Benchmark for PdU2S4 (Fdd2)

Volume
- measured: 21.10 Å³/atom (diffraction)
- calculated, r²SCAN: 21.55 Å³/atom